DFT results

When InAl₂P₃ (space group P3m1) is calculated with PBE0@PBE, the calculated E_gap is 2.62 eV.
We ran HSE on ordered Sc₀.₅Al₀.₅N(110) surface (space group P4/mmm) (film thickness 10.7 Å) and found that its calculated E_gap is 2.51 eV.
We ran HSE06@PBE on a 2D form of epsilon-gallium selenide (3-layer) and found that its calculated E_gap is 1.95 eV. In the lab, GaSe (monolayer, P-6m2) shows a band gap of 3.5 eV (monolayer, film, scanning tunnelling spectroscopy).
We ran PBE+D3(BJ) on a sheet of WTe2 (space group Pmn21) (1 layer) and found that its calculated E_gap is 0.00 eV. As measured, WTe2 (1T' monolayer, Pmn21) has a band gap of 0.06 eV (monolayer, film, doped, ARPES).